Computed values

When tetragonal ordered Mg$_{0.5}$Zn$_{0.5}$O [#115] (uniaxial strain ε = +1% along [001]) is calculated with BLYP, the theoretical E$_{g}$^dir is 1.979 eV. In experiments on Mg0.5Zn0.5O (alloy, P63mc), the band gap is 4.5 eV (film).
We ran v2-sregTM on ZnPbBi2 [I-42d] (on the lattice of ZnSnBi2) and found that its density of electronic states g(E) within roughly 0.2 eV on either side of the Fermi level is 0.180 states/eV per atom.
When tetragonal NbF$_{4}$ (niobium tetrafluoride) [#139] is calculated with r2SCAN+rVV10, the density of electronic states g(E) within roughly 0.2 eV on either side of the Fermi level is 0.457 states/eV per atom.
We ran r2SCAN+D3(BJ) on HgZn3Se2Te2 [R3m] (remark: doubtful: the gap is so narrow that the bands may be crossed or inverted) and found that its theoretical E$_{g}$^dir is 0.064 eV.
When InAl4NAs4 [R3m] is calculated with GFN1-xTB (tight binding), the atomic volume is 20.2 Å^3/atom.
We ran DFT-r2SCAN on rhombohedral barium titanate (uniaxial strain ε = +0.5% along [11-20]) and found that its strain energy per atom is 0.097 meV/atom and its σ (uniaxial, tension positive) is 0.656 GPa.
When Co3Ga2Ge [Cmmm] is calculated with DFT-r2SCAN, the unit-cell parameter a is 4.045 Å, the unit cell dimension b is 12.15 Å, the unit-cell edge length c is 2.858 Å, the crystal density is 9.193 g cm⁻³ and the mean nearest-neighbor separation is 2.448 Å.
When AgBS2 [Cc] (at 4 GPa) is calculated with r2SCAN0, the theoretical E$_{g}$^dir is 2.619 eV.
When tetragonal Hf$_{2}$CuIn [#123] is calculated with WC, the density of electronic states g(E) within roughly 0.2 eV on either side of the Fermi level is 0.696 states/eV per atom and the mean carrier speed at the Fermi energy is 3.250 10⁵ m/s.
When ε-indium monoselenide (uniaxial strain ε = +1.5% along [11-20]) is calculated with RS-DDH, the theoretical E$_{g}$^dir is 1.089 eV. In experiments on unstrained InSe (P-6m2), the band gap is 1.31 eV (4 K, near-band-edge photoluminescence peak).
When V2GeSn [Pmm2] is calculated with DFT-PBEsol (remark: without LO-TO splitting), the highest-frequency Γ mode without LO–TO splitting is 307 1/cm.
When Mg3Hg5S6Se2 [P3m1] is calculated with SG4, the enthalpy of formation is -0.55 eV atom⁻¹.